First-principles data

| Crystal | Space group | System | Theory | Remark | Theoretical energy gap [eV] | measured |
|---|---|---|---|---|---|---|
| SrCu2SiS4 | P-42c | at p = 6 GPa | HSE06 | - | 2.13 | SrCu2SiS4 (P3121) at ambient pressure: band gap 3.04 eV (powder, 295 K, diffuse reflectance) |
| Rb2CdTiO4 | I-4 | - | LDA | - | 3.05 | - |
| chalcopyrite silver aluminium telluride | - | at p = 4.5 GPa | r2SCAN | - | 2.03 | AgAlTe2 (chalcopyrite, I-42d) at ambient pressure: band gap 2.27 eV (direct) |
| Ga3NAs2 | I-4m2 | (001)-plane biaxial strain: -0.8% | HSE06 | - | 0.20 | - |
| coronene (C24H12) | - | at p = 4 GPa | M06-2X | - | 4.78 | C24H12 (P21/c): optical gap 2.8 eV (film, 100 nm, electron energy-loss spectroscopy) |
| Zr5NbC5 | C2/m | uniaxial strain ∥ [001]: +1.5%, transverse dimensions constant | HSEsol | - | 0.00 | - |
| Zn7HgSe7Te | P3m1 | [0001] axis strained uniaxially by -1% | HSE06 | - | 1.19 | - |
| VMo4S4Se6 | P3m1 | - | HSE06 | - | 0.00 | - |
| Sc2GaSb | Cmcm | [001] axis strained uniaxially by -1.2% | HSEsol | - | 0.00 | - |
| Ba2Ge2AsP3 | C2 | [001] axis strained uniaxially by +1.6% | HSE06 | - | 1.03 | - |
| ZrAuAg | I4mm | - | HSE06 | - | 0.00 | - |
| Ni3Cu2Zn3 | Immm | - | LDA | - | 0.00 | - |
| In3Al4As4Bi3 | R3m | - | vdW-DF-C09 | - | 0.00 | - |
| ZrTa3 | Fm-3m | - | sX-LDA | - | 0.00 | - |
| Ba8Sn3GeP8 | P1 | (001)-plane biaxial strain: -1.6% | HSE06 | - | 0.80 | - |
| MgCu2TiSe4 | I-4 | - | HSEsol | - | 1.80 | - |
| C10H10O4S2 | P-1 | - | HSE06+D3 | - | 3.93 | - |
| CaCuO2 | Cmmm | [001] axis strained uniaxially by +1.5% | LDA | - | 0.00 | unstrained CaCuO2 (P4/mmm): band gap 1.5 eV |
| Mg2AgAu3Zn10 | Cm | - | N12 | - | 0.00 | - |
| InSc2Al4N7 | R3m | (0001)-plane biaxial strain: +1% | HSE06 | - | 2.71 | - |
| palladium diselenide | Pa-3 | - | r2SCAN | - | 0.00 | PdSe2 (Pbca): band gap 0.4 eV (powder, resistivity) |
| Li2InNiF8 | Cmmm | at 3 GPa | HSE06 | - | 3.33 | - |
| ZnSnSSe | P6_3mc | (0001)-plane biaxial strain: +1% | MS-PBEl | - | 0.95 | - |
| Sr2Ni6Sn | C2/m | -1% uniaxial strain along [100] | PBEsol | - | 0.00 | - |
| Sr3NiN2O | P4/mmm | - | LDA | not the ground state | 0.00 | - |
| C4O2Se4 | P2_1/c | - | HSE06+D3 | - | 3.50 | - |
| manganese disulfide | P6_3mc | moments aligned in the same direction | MS-PBEl | - | 0.15 | MnS2 (Pa-3): band gap 2.0 eV (approximate value quoted from Zhou et al.) |
| P2Te3 | P-3m1 | lattice fixed to that of As2Te3 | rev-vdW-DF2 | doubtful: it relaxed to a cell whose proportions differ from the given one's by over 8% | 0.00 | - |
| W4Te7S | Pm | - | optB88-vdW | - | 0.00 | - |
| beta-lead(IV) oxide | - | (001)-plane biaxial strain: +3%, cell clamped out of plane | SCAN+rVV10 | - | 0.00 | unstrained PbO2 (β, P42/mnm): optical gap 1.7 eV |
| HgCu5 | P-62m | - | BEEF-vdW | - | 0.00 | - |
| C6H11NS5 | P1 | - | HSE06+D3(BJ) | - | 3.12 | - |